1. AgCu$_2$Al(110) surface in P4mm, No. 99, thickness t = 10.9 Å: DFT-r2SCAN calculated band gap 0.0 eV
2. BaCu$_2$In in R-3m, No. 166: DFT-r2SCAN lattice constant a 4.520 Å, lattice constant c 17.06 Å
3. Sc$_9$NbGe$_6$ in P-31m, No. 162, distant dopant pair: DFT-r2SCAN shortest distance between the two Nb atoms 4.583 Å
4. Zr11ScNb2Rh10 in Cm: DFT-PBEsol density of states within about 0.4 eV of the Fermi level 0.734 states/eV per atom
5. NbMoSe$_4$, neutral vacant selenium site (next to 2 Mo and 1 Nb) in a sheet, supercell of 36 atoms: DFT-r2SCAN height between the outermost atoms 3.407 Å, mean outward shift of the defect site's first shell of neighbours 0.209 Å, largest shift of a host atom 0.545 Å
6. ScInGa2Al3N7 in Cm: MS0 (remark: doubtful: it includes the strain energy of another functional's geometry) energy of mixing from ScGa3Al3N7 and ScIn3Al3N7 in the Cm structure 3.252 meV/atom
7. BaSrZn$_2$SiSn in P3m1, No. 156, neutral zinc self-interstitial, supercell of 24 atoms: DFT-PBEsol density of states within about 0.4 eV of the Fermi level 0.364 states/eV per atom
8. TiRuFeGe in F-43m, No. 216, silicon dopant on a germanium site, 1 out of 8: DFT (LDA) (remark: doubtful: it includes the strain energy of another functional's geometry) substitution energy -0.8 eV
9. BaAsF in Cmcm, No. 63: MS-PBEl (remark: doubtful) density of states within about 0.2 eV of the Fermi level 0.164 states/eV per atom
10. CaSb$_2$O$_4$ in C2/m, No. 12, neutral lithium interstitial, supercell of 28 atoms: HSE06+D3(BJ) calculated widest gap near the Fermi level 2.430 eV, calculated gap between filled and empty levels 0.857 eV, net spin moment of the cell 1 μB, largest spin moment on one atom 0.069 μB
11. PtGeTe in Pca21, (010) surface, 12.6 Å film: HSE03 (remark: doubtful: it includes the strain energy of another functional's geometry) surface energy 0.6 J/m²
12. Sr$_2$OsH$_6$(110) surface in Fm-3m, No. 225, thickness t = 10.7 Å: DFT-PBEsol ionization potential 3.8 eV
13. Sc$_4$RhPd$_2$Ga in R-3m, No. 166, aluminum dopant on a gallium site, 1 out of 4: DFT-r2SCAN density of states within about 0.4 eV of the Fermi level 0.561 states/eV per atom
14. YSc$_2$Zn in P4/mmm, No. 123, magnesium dopant on a zinc site, 1 out of 8: DFT (LDA) density of states within about 0.4 eV of the Fermi level 1.347 states/eV per atom
15. wolframite-type NiMoO$_4$ in P2/c, No. 13, rhodium dopant on a nickel site, 1 out of 4: M06-SX (remark: not the ground state) calculated widest gap near the Fermi level 2.050 eV, calculated gap between filled and empty levels 0.000 eV, net spin moment of the cell 5 μB, largest spin moment on one atom 1.742 μB [measured: undoped NiMoO4 (P2/c): band gap 1.7 eV (polycrystal, 295 K, optical reflectance edge)]
16. TiCr$_2$ in Fd-3m, No. 227: r2SCAN+SOC density of states within about 0.4 eV of the Fermi level 0.587 states/eV per atom
17. Fe$_6$CoGe in P4/mmm, No. 123, aluminum dopant on a cobalt site, 1 out of 4: MACE-MPA-0 (machine-learned potential) substitution energy -1.0 eV
18. MnIr$_2$Al$_4$(0001) surface in R-3m, No. 166, thickness t = 20.1 Å: MVS density of states within about 0.2 eV of the Fermi level 0.324 states/eV per atom, spin polarisation near the Fermi level -42.46 %, largest spin moment on one atom 3.623 μB
19. Y$_4$AsTe$_3$ in Cmmm, No. 65, neutral vacant tellurium site (site 2 of 2), 32-atom supercell, elemental reference states: DFT-HSE06 (remark: doubtful: it includes the strain energy of another functional's geometry) defect formation energy 3.8 eV
20. YScB$_4$ in P6/mmm, No. 191, zirconium dopant on an yttrium site, 1 out of 9: DFT-r2SCAN density of states within about 0.4 eV of the Fermi level 0.281 states/eV per atom
21. BaC$_2$ in C2/c, No. 15, strontium dopant on a barium site, 1 out of 8: DFT-r2SCAN substitution energy -0.1 eV
22. Cu$_6$InO$_8$Cl in Fm-3m, No. 225, neutral indium self-interstitial, supercell of 32 atoms: r2SCAN+D3(BJ)-ATM density of states within about 0.4 eV of the Fermi level 0.380 states/eV per atom
23. Sc$_4$WRu$_5$(110) surface in P4/mmm, No. 123, thickness t = 8.9 Å: DFT-HSE06 calculated band gap 0.0 eV
24. MnB(100) surface in Cmcm, No. 63, thickness t = 8.7 Å: DFT-r2SCAN mean distance to the nearest neighbour 1.960 Å, distance between the film's outermost nuclei 7.556 Å, shortest distance between two atoms 1.696 Å
25. Ba$_2$InO$_3$Cl(100) surface in P4/nmm, No. 129, thickness t = 4.2 Å: DFT-r2SCAN surface energy 0.7 J/m²
26. Ca$_3$Sn(0001) surface in P6$_3$/mmc, No. 194, thickness t = 8.3 Å: r2SCAN+D3(BJ) (remark: doubtful) work function 3.0 eV
27. Ta$_2$Nb$_2$C$_3$ in R-3m, No. 166: r2SCAN+SOC density of states within about 0.2 eV of the Fermi level 0.269 states/eV per atom
28. Sr$_2$Pt$_2$Sn in C2/c, No. 15: rev-vdW-DF2 density of states within about 0.2 eV of the Fermi level 0.523 states/eV per atom
29. ordered Ta$_{0.5}$Nb$_{0.5}$N in Imm2, No. 44: DFT-PBEsol volume 11 Å³ per atom
30. B2 BeTi, neutral titanium-on-beryllium antisite defect, Be-rich environment, 64 atoms per supercell: r2SCAN+D3(BJ)-ATM defect formation energy 2.1 eV
31. BaBi2CaHg in Cmc21: DFT-r2SCAN bulk modulus 33 GPa
32. Hf$_3$P in Cmcm, No. 63: PET-MAD-S 1.6 (machine-learned potential) shear modulus (Hill average) 70.52 GPa, Young's modulus (Hill average) 177.3 GPa, Poisson's ratio (Hill average) 0.257, longitudinal speed of sound in a polycrystal 4.182 km/s, transverse speed of sound in a polycrystal 2.392 km/s, elastic Debye temperature 296.1 K